First-principles data

When orthorhombic BaFePtP2 in F222, No. 22 is calculated with HSE06, the atomic volume is 20.3 Å3/atom.
When Y3InN2 in P63/mmc is calculated with PBEsol, the heat of formation is -1.43 eV atom⁻¹.
When MgTiRh4Zn2 in I-4m2 is calculated with PBEsol, the atomic volume is 13.7 Å3/atom.
When cubic Sc3GeN in Pm-3m, No. 221 is calculated with N12, the atomic volume is 15.8 Å3/atom.
When tetragonal Ag4Cu3 in I4/mmm, No. 139 is calculated with PET-OMat-S (machine-learned potential), the atomic volume is 15.2 Å3/atom.
When monoclinic Te4As3PSe2 in Cm, No. 8 is calculated with rVV10, the atomic volume is 27.6 Å3/atom.
We ran PET-OMat-S (machine-learned potential) on rhombohedral In4Al3N2P5 in R3m, No. 160 and found that its atomic volume is 20.8 Å3/atom.
We ran SevenNet-l3i5 (machine-learned potential) on tetragonal HfZrSn2As2 in I-4m2, No. 119 and found that its polycrystalline shear modulus in the Voigt-Reuss-Hill approximation is 28.76 GPa, its Young's modulus (Voigt–Reuss–Hill average) is 79.42 GPa, its highest phonon frequency at q = 0 for the cell used in the calculation is 206.6 cm-1, its E − E(P4mm ordering) is -1.020 meV per atom, its Poisson's ratio (Voigt–Reuss–Hill average) is 0.381 and its longitudinal acoustic velocity (polycrystalline average) is 4.159 km s⁻¹.
When monoclinic C28H22O2S4 in P2_1/c, No. 14 (at a pressure of 3 GPa) is calculated with r2SCAN+D3(BJ)-ATM, the calculated smallest direct gap is 1.344 eV.
We ran MACE-MPA-0 (machine-learned potential) on tetragonal FePt4Pd3 in I4/mmm, No. 139 and found that its polycrystalline shear modulus in the Voigt-Reuss-Hill approximation is 74.94 GPa, its Young's modulus (Voigt–Reuss–Hill average) is 201.4 GPa, its elastic tensor component C11 is 277.3 GPa, its elastic tensor component C12 is 192.0 GPa, its elastic tensor component C13 is 179.0 GPa and its elastic tensor component C33 is 284.5 GPa.
We ran PET-OMat-S (machine-learned potential) on rhombohedral TaV2MoO6 in R3, No. 146 (remark: doubtful: it relaxed to a cell whose proportions differ from the given one's by over 8%; without LO-TO splitting) and found that its top zone-centre optical mode is 667 cm-1.
We ran r2SCAN+D3(BJ) on NbMo3Se6Te2 in P3m1 and found that its unit-cell edge length a is 3.398 Å, its lattice parameter c is 26.40 Å, its density is 6.980 g cm⁻³, its average nearest-neighbour interatomic distance is 2.579 Å, its shortest Mo–neighbor distance in the first coordination shell is 2.534 Å and its longest Mo bond length in the first coordination shell is 2.706 Å.
We ran HSE06 on Ca2In in Cmcm (remark: doubtful: it includes the strain energy of another functional's geometry) and found that its total energy with respect to the P-62m structure is 105.7 meV per atom.
We ran DD-PBE0 on ZnO2 in Pa-3 (+3% uniaxial strain along [110]) and found that its strong-absorption onset (α = 10 μm⁻¹) is 5.276 eV, its optical reflectance for 589 nm light is 8.417 %, its optical constant n at 589 nm is 1.817, its imaginary part of the refractive index at 589 nm is 0.000, its optical constant n at 193 nm is 1.997 and its imaginary part of the refractive index at 193 nm is 0.273.
We ran SevenNet-0 (machine-learned potential) on orthorhombic W2Co2Ni3 in Cmmm, No. 65 and found that its atomic volume is 12.3 Å3/atom.
When perovskite LaLuO3 ((100) in-plane biaxial strain of -1.2%) is calculated with r2SCAN, the unit-cell edge length a is 6.079 Å, the lattice parameter b is 8.286 Å, the lattice parameter c is 5.756 Å, the density is 8.291 g cm⁻³, the average nearest-neighbour interatomic distance is 2.232 Å and the shortest O–neighbor distance in the first coordination shell is 2.200 Å.
When monoclinic Si2H2Cl4 in P2_1/c, No. 14 is calculated with rVV10 (remark: doubtful), the electron band mass is 1.77 mₑ.
When NbMoAl6 in P4/mmm is calculated with r2SCAN+rVV10, the heat of formation is -0.39 eV atom⁻¹.
When LiTaF6 in P42/mcm is calculated with PBEsol, the Debye temperature from elastic constants is 194.8 K.
We ran SevenNet-l3i5+D3(BJ) (machine-learned potential) on tetragonal Sr4Zr3O10 in I4/mmm, No. 139 (remark: without LO-TO splitting) and found that its top zone-centre optical mode is 747 cm-1.
When Ni3Fe in I4/mmm is calculated with EAM (force field), the atomic volume is 11.1 Å3/atom. Experiment gives Ni3Fe (Pm-3m) a volume of 11.14 Å³/atom (diffraction).
When Ir2Co8CuNi in C2 is calculated with PBEsol, the electronic DOS in a window of about ±0.4 eV centered on the Fermi energy is 1.296 states/eV per atom, the spin polarisation of the electronic states near the Fermi level is -32.22 % and the largest atomic spin magnetic moment is 1.671 μ_B.
We ran LDA on Rh5Ag in Cmmm and found that its calculated band gap is 0.00 eV.
When Cr5Re2 in I4/mmm is calculated with revTPSS, the electronic DOS in a window of about ±0.2 eV centered on the Fermi energy is 0.926 states/eV per atom.
When Li3LaAg4 in R-3m is calculated with PET-OMAD-S (machine-learned potential), the elastic tensor component C44 is 11.86 GPa, the Poisson's ratio (Voigt–Reuss–Hill average) is 0.373, the longitudinal acoustic velocity (polycrystalline average) is 3.011 km s⁻¹, the v_t (polycrystal) is 1.355 km s⁻¹ and the Debye temperature from elastic constants is 170.1 K.
We ran PET-MAD-S 1.6 (machine-learned potential) on hexagonal BaZn2Si in P6_3/mmc, No. 194 and found that its minimum optical phonon frequency ω_min at the Γ point (imaginary modes negative) is 63.40 cm-1.
When monoclinic C14H4Se12 in P2_1, No. 4 is calculated with PET-OMat-S+D3(BJ) (machine-learned potential) (remark: without LO-TO splitting), the top zone-centre optical mode is 3105 cm-1.
We ran r2SCAN on tetragonal BaTaNO2 in P4/mmm, No. 123 and found that its electron band mass is 0.40 mₑ.
When TiWCo5NiAl4 in Pmmm is calculated with PBEsol, the electronic DOS in a window of about ±0.4 eV centered on the Fermi energy is 0.737 states/eV per atom.
We ran PBEsol on tetragonal Sr2Cd3ZnGa4 in P-4m2, No. 115 (remark: without LO-TO splitting) and found that its top zone-centre optical mode is 191 cm-1.
We ran PBEsol on monoclinic Pb4BiSbBr2 in P2/m, No. 10 and found that its atomic volume is 32.9 Å3/atom.
We ran HSE12s on orthorhombic ZrV5 in Cmmm, No. 65 (remark: doubtful: it relaxed to a cell whose proportions differ from the given one's by over 8%) and found that its electronic DOS in a window of about ±0.2 eV centered on the Fermi energy is 1.165 states/eV per atom.